Computed values

Formula & Symmetry & Case & observed & Method & Remark & Result \\
\hline
Cu₅AgRu₂ & No. 156 & - & - & r2SCAN meta-GGA & - & V/N 13 Å³/atom \\
ScKSiSe₂S₂ & No. 4 & - & - & r2SCAN meta-GGA & - & ΔH_f -1.4 eV per atom \\
Cr₃C₂ (chrome carbide) & No. 63 & ε_[010] = +2.4%, uniaxial & - & HLE17 & - & density of states N(E) averaged over approximately E_F ± 0.2 eV 0.842 states/eV per atom \\
Au₃Ag₂MgSr & No. 5 & at the lattice parameters of CaMgAg₂Au₃ & - & HSE06 hybrid DFT & - & density of states N(E) averaged over approximately E_F ± 0.2 eV 0.321 states/eV per atom \\
Sc5AsSe4 & Immm & - & - & AM05 & doubtful: it includes the strain energy of another functional's geometry & ΔH_f -1.6 eV per atom \\
Ni2AgS4 & P2/m & at 6 GPa & - & HSE06 hybrid DFT & - & density of states N(E) averaged over approximately E_F ± 0.4 eV 0.128 states/eV per atom \\
CoI₂ (cobalt(II) iodide) & - & sheet & - & r2SCAN meta-GGA & - & ionization potential 6.0 eV \\
CS₂ (carbon disulfide) & No. 60 & - & - & HSE06+D3 & - & calculated E_g (direct) 4.105 eV; hole effective mass (harmonic mean over directions) 1.368 m_0 \\
IrN2 & P21/c & -0.75% biaxial strain in the (100) plane & - & HSE06 hybrid DFT & - & calculated E_g (direct) 1.795 eV; hole effective mass (harmonic mean over directions) 0.392 m_0; half-trace of the in-plane stress tensor (compression negative) -7.829 GPa \\
ordered CaSe₀.₈Te₀.₂ & No. 87 & - & - & DFT-LDA & - & V/N 26 Å³/atom \\
Al₆AuAgTi₈ & No. 139 & at the lattice parameters of Ti₈AgAuGa₆ & - & r2SCAN meta-GGA & - & density of states N(E) averaged over approximately E_F ± 0.4 eV 0.833 states/eV per atom \\
GeS₂ (germanium disulfide) & No. 92 & - & - & PBEsol+D3(BJ) & - & electron band mass 0.68 m_0 \\
Ga3N2As & R3 & - & - & SevenNet-l3i5 (machine-learned potential) & - & V/N 15 Å³/atom \\
AuHf₃N & No. 221 & (110) plane strained biaxially by +2%, remaining dimensions unchanged & - & r2SCAN+D3(BJ)-ATM & - & density of states N(E) averaged over approximately E_F ± 0.2 eV 0.507 states/eV per atom; strain energy 17.17 meV atom⁻¹; half-trace of the in-plane stress tensor (compression negative) 7.840 GPa \\
CrMo₂W₂N₅ & No. 156 & pressure: 15 GPa & - & MGGAC & - & calculated energy gap 0.0 eV \\
AuCs₅O₂Te & No. 123 & ε_[001] = +0.75%, uniaxial & - & revTPSS & - & median energy of optical excitations 5.712 eV \\
SnHf₃Cd₄O₁₂ & No. 2 & ε_[001] = +3%, uniaxial & - & HSE06 hybrid DFT & - & strong optical absorption onset E_onset at 10 μm⁻¹ 4.861 eV; R(589 nm) 12.01 %; n at 589 nm 2.060; extinction coefficient at 589 nm 0.000; n at 193 nm 2.542; extinction coefficient at 193 nm 0.468 \\
AgAuLu & No. 107 & - & - & r2SCAN meta-GGA & - & density of states N(E) averaged over approximately E_F ± 0.2 eV 0.314 states/eV per atom; average Fermi velocity 7.131 10⁵ m/s; Hill shear modulus 43.61 GPa; Young's modulus (Voigt–Reuss–Hill average) 115.0 GPa; elastic stiffness c11 134.8 GPa; elastic stiffness c12 94.24 GPa \\
Pd₂Pt₂Co & No. 139 & pressure: 5 GPa & - & DFT (PBEsol) & - & V/N 14 Å³/atom \\
GaNi₅P & No. 123 & - & - & r2SCAN+rVV10 & - & V/N 11 Å³/atom \\
HgAu₂Sc₃ & No. 123 & - & - & BEEF-vdW & - & density of states N(E) averaged over approximately E_F ± 0.2 eV 0.870 states/eV per atom \\
ZrTaCSn & No. 156 & P3m1 atomic arrangement with 17% mixed pairs & - & MACE-MPA-0 (machine-learned potential) & - & E − E(P3̄m1 ordering) -6.587 meV atom⁻¹ \\
Al2BiSbO8 & Immm & - & - & MS1 & - & ΔH_f -2.0 eV per atom \\
Cu₄Si₂SeSTe₄ & No. 8 & - & - & r2SCAN meta-GGA & - & V/N 23 Å³/atom \\
CdSbAs & No. 156 & - & - & r2SCAN meta-GGA & - & lowest q = 0 optical phonon frequency ν_opt (minus sign if imaginary) 88.71 cm⁻¹ \\
Al₇InP₂As₆ & No. 6 & - & - & PET-OMAD-S (machine-learned potential) & - & ΔH_f -0.4 eV per atom \\
PtNi2Te3Se3 & R3 & - & - & rev-vdW-DF2 & - & V/N 21 Å³/atom \\
NbRuCo & P63/mmc & - & - & HSE06 hybrid DFT & - & density of states N(E) averaged over approximately E_F ± 0.2 eV 0.453 states/eV per atom; Hill shear modulus 128.3 GPa; Young's modulus (Voigt–Reuss–Hill average) 333.6 GPa; elastic stiffness c11 494.0 GPa; elastic stiffness c12 199.2 GPa; elastic stiffness c13 163.3 GPa \\
CrLa₂MgO₆ & No. 148 & - & - & MS1 & - & R(589 nm) 15.25 %; n at 589 nm 2.245; extinction coefficient at 589 nm 0.257; n at 193 nm 2.278; extinction coefficient at 193 nm 1.251 \\
hexagonal titanium diboride & - & - & C33 440 GPa (hexagonal, single crystal, 298 K), C44 263.2 GPa (single crystal, 300 K, rectangular parallelepiped resonance), Poisson's ratio 0.11 (AlB2 type), longitudinal speed of sound 11.4 km/s (polycrystal, 293 K, evaluation of measured elastic moduli), transverse speed of sound 7.31 km/s (typical polycrystalline ceramic, density 4.48 g/cm3), Debye temperature 820 K (calorimetric, low temperature, acoustic modes only convention, low-temperature heat capacity) & r2SCAN meta-GGA & - & elastic stiffness c33 467.0 GPa; elastic stiffness c44 267.3 GPa; VRH Poisson's ratio 0.117; longitudinal wave speed c_L in a polycrystal 11.70 km s⁻¹; aggregate shear-wave velocity V_S 7.707 km s⁻¹; elastic Debye temperature θ_D 1230 K \\
MnS (manganese sulfide) & No. 136 & pressure: 2.5 GPa & - & HSE06 hybrid DFT & - & calculated energy gap 3.0 eV \\
CuBa₂B₂O₆ & No. 166 & - & - & r2SCAN meta-GGA & - & ΔH_f -2.5 eV per atom \\